Relaxed structures from a DFT study of interstitial Cr in Ga2O3 (C2/m)

They can include metastable forms and reference structures, such as a clean host or a free molecule. Learned potentials proposed many of the starting structures, and made any amorphous part.

A periodic cell (CrGa32O48, charge +6), relaxed in DD-RSH-CAM with forces of up to 0.26 eV/Å left:
81
Lattice="7.5168 1.5199 -5.6385 -6.1282 7.5993 -0.0024 4.7396 7.5993 5.6432" pbc="T T T"
O 3.422 6.118 -5.256
Ga 1.42 8.96 -5.166
Ga 5.231 3.064 -4.433
Ga 5.186 6.189 -4.431
O 7.28 3.085 -4.277
O 0.97 7.55 -4.163
Ga 2.061 6.113 -3.945
Cr 2.999 10.66 -3.684
O 4.944 4.601 -3.365
O 4.943 7.74 -3.39
O 4.972 1.543 -3.32
O 2.618 9.406 -2.467
O 2.631 11.98 -2.463
O 2.483 6.081 -2.168
O 2.509 3.018 -2.149
O 8.747 7.637 -2.069
Ga 5.506 4.581 -1.628
Ga 5.471 7.626 -1.645
Ga -0.64 9.103 -1.569
Ga 5.506 10.665 -1.58
Ga 5.443 13.718 -1.577
Ga -0.667 6.004 -1.547
O 0.372 10.643 -1.398
O 6.476 6.108 -1.34
O 0.305 7.55 -1.304
O 6.457 9.146 -1.329
O 6.443 12.191 -1.326
O 0.247 4.366 -1.199
Ga 2.24 1.509 -1.064
Ga 2.297 4.563 -1.111
Ga 8.333 9.164 -0.959
Ga 8.306 6.244 -0.841
Ga 2.139 7.411 -0.848
Ga 2.119 10.65 -0.746
O 4.037 10.616 -0.452
O 4.06 7.593 -0.43
O -1.859 3.055 -0.263
O 4.118 4.49 -0.336
O -2.08 6.151 -0.319
O -2.008 9.114 -0.26
O 4.051 13.608 -0.345
O 10.419 9.153 -0.239
O 2.031 9.051 0.298
O 2.019 12.21 0.34
O 2.042 5.928 0.414
O 8.199 10.654 0.413
O 1.905 2.833 0.532
Ga 0.047 3.262 0.483
O 8.202 7.658 0.496
O -4.266 7.895 0.549
Ga 3.988 9.08 0.904
Ga -2 7.577 1.042
Ga 3.979 12.188 1.036
Ga 3.964 6.002 1.05
Ga -2.035 10.674 1.063
Ga 3.824 15.141 1.318
O 5.853 6.068 1.43
O 5.83 9.127 1.397
O -0.181 10.58 1.404
O 5.848 12.158 1.424
O -0.424 4.664 1.483
O -0.176 7.586 1.485
Ga 6.779 7.612 1.728
Ga 6.814 10.641 1.698
Ga 0.711 12.151 1.7
Ga 0.756 6.015 1.803
Ga 0.821 9.085 1.763
O 3.519 10.605 2.028
O 3.526 7.577 2.052
O 3.706 4.534 2.259
O -2.627 9.147 2.261
O 3.574 13.571 2.333
O 1.307 9.13 3.536
O 1.192 12.087 3.466
O 1.101 15.179 3.51
Ga 3.872 7.64 3.769
Ga 3.862 10.558 3.755
O 4.928 9.104 4.279
O -1.133 13.828 4.446
Ga 0.9 13.588 4.503
Ga 0.797 10.63 4.677
